| crystal | symmetry | method | volume [Å³/atom] | measured |
|---|---|---|---|---|
| Ag2ZnP2O7 | P42/mnm | r2SCAN | 13.1 | volume 13.11 Å³/atom (diffraction) |
| trigonal Ni2Cu | No. 164 | r2SCAN | 10.8 | - |
| tetragonal ZrPd2Cu | No. 139 | r2SCAN | 15.5 | - |
| cubic Rh7Sb | No. 225 | r2SCAN | 14.4 | - |